Simulation summary

Within DFT (r2SCAN), Mn₂IrPtAlSi (space group P2₁/m, #11) is found to have a volume per atom of 14.7 Å³ per atom.
Ca₄Fe₅VO₁₄ (space group Pma2, #28) was studied in DFT (r2SCAN), where its volume per atom equals 13.8 Å³ per atom.
Within r²SCAN+rVV10, YScF6 (space group Pmn21) is found to have a volume per atom of 11.2 Å³ per atom.
IrTa₂O₇ (space group Pnna, #52) was studied in r²SCAN+rVV10, where its volume per atom equals 11.5 Å³ per atom.
Within r²SCAN+rVV10, KCu₂As (space group I4₁/amd, #141) is found to have a volume per atom of 24.7 Å³ per atom.
Within r²SCAN+rVV10, Zr₂SiSe₆ (space group P2₁/c, #14) is found to have a volume per atom of 26.0 Å³ per atom.
InAl₂TiO₆ (space group Pnnm, #58) was studied in r²SCAN+U, where its volume per atom equals 13.1 Å³ per atom.
Within r²SCAN+rVV10, LiFeSe₂ (space group I4̄2d, #122) is found to have a volume per atom of 22.6 Å³ per atom.
CaAg2Si (space group Cmcm) was studied in DFT (r2SCAN), where its volume per atom equals 20.1 Å³ per atom.
1T-zirconium(IV) sulfide was studied in r²SCAN+rVV10, where its volume per atom equals 22.9 Å³ per atom.
Within DFT (r2SCAN), Nd₂Tb₄O₈(O₂) (space group C2/m, #12) is found to have a volume per atom of 14.1 Å³ per atom.
CuMn₂InO₄ (space group P3̄m1, #164) was studied in r²SCAN+U, where its volume per atom equals 13.5 Å³ per atom.
BiCuInSe₄ (space group C2/m, #12) was studied in r²SCAN+rVV10, where its volume per atom equals 26.5 Å³ per atom.
Within r²SCAN+rVV10, Na15Sn4ReO18F2 (space group P-1) is found to have a volume per atom of 11.9 Å³ per atom.
NaCl-type tin arsenide (NM calculation) was studied in r²SCAN+rVV10, where its volume per atom equals 23.4 Å³ per atom.
Within DFT (r2SCAN), Fe₂PdSi₂ (space group I4/mmm, #139) (NM calculation) is found to have a volume per atom of 12.9 Å³ per atom.
Within HSE06+D3, NiScAlS₄ (space group Pnma, #62) is found to have a volume per atom of 18.6 Å³ per atom.
HfSi3 (space group Pmma) was studied in DFT (r2SCAN), where its volume per atom equals 17.4 Å³ per atom.
NbVMn4 (space group P1) was studied in DFT (r2SCAN), where its volume per atom equals 14.1 Å³ per atom.
Within DFT (r2SCAN), Tl₆Si₂O₇ (space group P3̄, #147) is found to have a volume per atom of 21.7 Å³ per atom.
Within DFT (r2SCAN), NaBa₂B₁₇C (space group Cm, #8) is found to have a volume per atom of 10.6 Å³ per atom.
rubidium metaphosphate (space group P2₁2₁2₁, #19) was studied in DFT (r2SCAN), where its volume per atom equals 16.6 Å³ per atom. In experiments on RbPO3 (P21/c), the volume is 16.50 Å³/atom (diffraction).
Within HSEsol, Li₄BeSe₃ (space group I4₁/a, #88) is found to have a volume per atom of 17.1 Å³ per atom.
Within r²SCAN+rVV10, In₂GeS₅ (space group Imm2, #44) is found to have a volume per atom of 24.5 Å³ per atom.
Ga₂GeO₅ (space group C2/m, #12) was studied in DFT (r2SCAN), where its volume per atom equals 11.6 Å³ per atom.
Ni₃PdO₄ (space group Cmmm, #65) was studied in DFT (r2SCAN), where its volume per atom equals 9.7 Å³ per atom.
Cu₃NiO₅ (space group P1̄, #2) was studied in r²SCAN+U, where its volume per atom equals 10.3 Å³ per atom.
Within r²SCAN+rVV10, Pd3Sc2S6 (space group I-43m) is found to have a volume per atom of 23.2 Å³ per atom.
Within r²SCAN+rVV10, RhOSe (space group F4̄3m, #216) is found to have a volume per atom of 16.9 Å³ per atom.
Within r²SCAN+U, MgSc₂O₄ (space group P1̄, #2) is found to have a volume per atom of 11.2 Å³ per atom.
Sr₈Ni₄O₁₅ (space group Pmmm, #47) was studied in r²SCAN+U, where its volume per atom equals 13.3 Å³ per atom.
Within DFT (r2SCAN), zeta-niobium(V) oxide is found to have a volume per atom of 12.1 Å³ per atom. Experimentally, it has a volume of 11.91 Å³/atom (diffraction).